First-principles data

When AgInS2 (I-42d) is measured, a = 5.879, c = 11.203 Å (chalcopyrite) and the density is 4.97 g/cm³ (chalcopyrite).
Q: What does PBEsol give for chalcopyrite AgInS₂?
A: The cell length a is 5.800 Å, the lattice constant c is 11.33 Å, the ρ is 4.999 g/cc, the avg. NN distance r_NN is 2.484 Å and the minimum interatomic distance is 2.476 Å.

Task: estimate the PBEsol result for monoclinic Pd₃Ni (001) [No. 15] (8.8 Å slab).
Answer: density of electronic states g(E) within roughly 0.2 eV on either side of the Fermi level 1.656 states/eV per atom, near-E_F spin polarization -65.53 % and largest local spin magnetic moment μ_spin 1.022 μB

Measurements on Ca2ZnN2 (I4/mmm) find a formation enthalpy of -379 kJ/mol (298 K, calorimetry).
Task: estimate the PBEsol result for tetragonal Ca₂ZnN₂ [No. 139].
Answer: formation enthalpy -0.77 eV atom⁻¹

Task: estimate the r2SCAN result for tetragonal ordered Rb₀.₅K₀.₅Br [No. 123].
Answer: isotropic shear modulus μ (Hill approximation) 9.59 GPa, Young's modulus (Voigt–Reuss–Hill average) 24.43 GPa, elastic tensor component C11 41.05 GPa, elastic tensor component C12 6.10 GPa, elastic tensor component C13 6.42 GPa and elastic tensor component C33 41.66 GPa

Q: What does PBE give for a neutral S vacancy (next to 5 Mg and 1 Zn) in Mg3Zn2S5 [I4/mmm] (50-atom cell)?
A: The theoretical maximum gap around the Fermi energy is 0.591 eV and the theoretical HOMO-LUMO gap is 0.121 eV.

Q: What does HSE06 give for a neutral vacancy on the aluminum sublattice (VAl) (next to 4 As) in orthorhombic ordered AlP₀.₂₅As₀.₇₅ [No. 38] (periodic cell with 64 atoms)?
A: The theoretical maximum gap around the Fermi energy is 0.997 eV, the theoretical HOMO-LUMO gap is 0.605 eV and the largest local spin magnetic moment μ_spin is 0.268 μB.

Task: estimate the PBE result for a neutral Sb-on-P antisite in In3PSb2 [P3m1] (24-atom cell).
Answer: density of electronic states g(E) within roughly 0.4 eV on either side of the Fermi level 0.065 states/eV per atom

Q: What does PBEsol give for trigonal InGaNAs [No. 156]?
A: The frequency of the lowest Γ-point optical mode (negative values denote imaginary frequencies) is 67.62 cm^-1.

In the lab, Si3N4 (amorphous) shows a band gap of 5.0 eV (stoichiometric).
Q: What does PBE0@PBE give for β-Si₃N₄ [No. 176]?
A: The theoretical energy gap is 6.49 eV.

Task: estimate the r2SCAN result for monoclinic ordered Ag₅PS₄I₁.₅Cl₀.₅ [No. 8].
Answer: E_mix (ref. Ag₅PS₄I₂ and Ag₅PS₄Cl₂, both Amm2) -2.862 meV per atom

Q: What does r2SCAN give for an atomically thin sheet of monoclinic TiSn₂Se₆ [No. 12] (1L)?
A: The VBM depth below vacuum is 5.81 eV.

Q: What does LDA give for AlAs (110) (10.0 Å slab)?
A: The γ_surf is 0.91 J m-2.

Q: What does PBEsol+U give for monoclinic TiSi₂O₆ [No. 5]?
A: The E_mix (ref. SiO₂ and TiO₂, both P3221) is 0.846 meV per atom.

Q: What does PBEsol give for gallium substituting for tin (GaSn) in rhombohedral ordered Sn₀.₂₅Si₀.₇₅ [No. 160] (substitution level 1/7)?
A: The ΔE_sub is -0.05 eV.

Q: What does PBEsol give for the (100) surface of TiNbO4 [I-4m2] (3.9 Å film)?
A: The density of electronic states g(E) within roughly 0.2 eV on either side of the Fermi level is 0.376 states/eV per atom and the largest local spin magnetic moment μ_spin is 0.000 μB.

Q: What does PBEsol give for orthorhombic W₂Re [No. 69]?
A: The cell length a is 3.126 Å, the lattice parameter b is 4.439 Å, the lattice constant c is 13.28 Å, the ρ is 19.96 g/cc, the avg. NN distance r_NN is 2.699 Å and the minimum interatomic distance is 2.699 Å.

Task: estimate the LDA result for tetragonal Na₄MgTe₂Cl₂ [No. 139].
Answer: static k value 13.8

Task: estimate the r2SCAN+rVV10 result for an atomically thin sheet of 1T-HfS₂ (1L).
Answer: electron affinity 5.13 eV

Q: What does HSEsol give for Au substituting for Cd (site 7 of 8) in Cd8SSe4Te3 [P3m1] (12.5% Au)?
A: The theoretical HOMO-LUMO gap is 0.000 eV.

In experiments on CaSe (Fm-3m), the electron affinity is 2.32 eV (temperature dependence of conductivity and thermionic emission).
Q: What does LDA give for the (001) surface of rock-salt CaSe [Fm-3m] (11.8 Å film)?
A: The electron affinity is 2.98 eV.

Q: What does LAK give for a neutral vacancy on the oxygen sublattice (VO) in magnesite (MgCO₃) (vs. pure elements, 40 atoms/cell) (remark: doubtful: it includes the strain energy of another functional's geometry)?
A: The E_f is 5.34 eV.

Q: What does HSE06@PBE give for tetragonal BiSi₂TaO₈ (100) [No. 119] (3.4 Å slab)?
A: The VBM depth below vacuum is 7.45 eV.

Task: estimate the r2SCAN result for a neutral vacancy on the zinc sublattice (VZn) in rhombohedral ordered Mg₀.₅Zn₀.₅O [No. 166] (periodic cell with 32 atoms).
Answer: total spin magnetic moment of the cell 2 μB and largest local spin magnetic moment μ_spin 0.291 μB

Task: estimate the PET-MAD-S 1.6 (machine-learned potential) result for Cu2AlInW4O16 [C2].
Answer: cell volume per atom 11.1 Å3/atom